DFT results

When monoclinic CaCrF$_{5}$ (calcium chromium fluoride) (C2/c) is calculated with MS0, the calculated band gap is 2.86 eV.
We ran MS0 on tetragonal Ge2 Ir1 La1 Si1 (I4mm) and found that its calculated band gap is 0.00 eV.
We ran PBEsol+DMFT on orthorhombic Zr$_{2}$MoGe$_{6}$ (zirconium molybdenum germanide) (C222) and found that its calculated band gap is 0.00 eV.
We ran HSE on tetragonal Fe-Pt-Ni compound FePtNi$_{2}$(100) (I4/mmm) (5.5 Å thick film) and found that its calculated band gap is 0.00 eV.
We ran DFT-LDA on In3GaSe4 (Cm) and found that its calculated band gap is 0.22 eV.
When the AlBiPt2Zr2 (110) surface (#122) (11.2 Å thick film) is calculated with HSE (remark: doubtful: the gap is so narrow that the bands may be crossed or inverted), the calculated band gap is 0.14 eV.
When the (110) surface of Ga-III (I4/mmm) (14.0 Å film) is calculated with HSE, the calculated band gap is 0.00 eV. In experiments on bulk Ga (phase not stated), the band gap is 0 eV (a metal, no gap).
When hexagonal Br1 H1 S1 Sr1(11$\bar{2}$0) (P6$_{3}$mc) (7.0 Å thick film) is calculated with r²SCAN, the calculated band gap is 3.86 eV.
We ran HSE on hexagonal Zr$_{2}$Si (dizirconium silicide) (P$\bar{6}$2m) and found that its calculated band gap is 0.00 eV. As measured, Zr2Si (tetragonal, I4/mcm) has a band gap of 0 eV (metallic, no gap).
We ran r2SCAN+D3(BJ)-ATM on the (100) face of tetragonal Ti$_{2}$VGe$_{2}$ (titanium vanadium germanide) (P4/mbm) (13.1 Å thick film) and found that its calculated band gap is 0.00 eV.
We ran r2SCAN+SOC on orthorhombic Ag-Cu-Al compound Ag$_{2}$CuAl$_{2}$(010) (Imm2) (3.8 Å thick film) and found that its calculated band gap is 0.00 eV.
When the (11-20) surface of ZnInPS (R3m) (8.0 Å film) is calculated with HSE, the calculated band gap is 2.58 eV.
We ran r²SCAN on pyrite platinum dinitride and found that its calculated band gap is 1.71 eV.
We ran HSE on the (010) face of monoclinic TaO$_{2}$ (tantalum(IV) oxide) (P2$_{1}$/c) (4.8 Å thick film) and found that its calculated band gap is 1.16 eV. Experimentally, TaO2 (P42/mnm) has a band gap of 0.3 eV (film, spectroscopic ellipsometry).
When tetragonal Ta-Cu-Al compound TaCu$_{2}$Al (P4/mmm) is calculated with HSE, the calculated band gap is 0.00 eV.
We ran HSE12s on rhombohedral Sr-Au-Ag compound SrAuAg$_{2}$ (R3m) and found that its calculated band gap is 0.00 eV.